First-principles data

r²SCAN+D3(BJ) run on C6H8O4 (P1), at 4 GPa (remark: doubtful: the cell's symmetry or starting geometry may have kept it from a lower structure) finished: atomic volume = 7.3 Å3/atom [observed: C6H8O4 (P1) at ambient pressure: volume = 9.21 Å³/atom (293 K, diffraction)]
DFT (r2SCAN) run on BaAg2Ga3 (P6/mmm) finished: D(E) averaged from about 0.2 eV below to about 0.2 eV above E_F = 0.322 states/eV per atom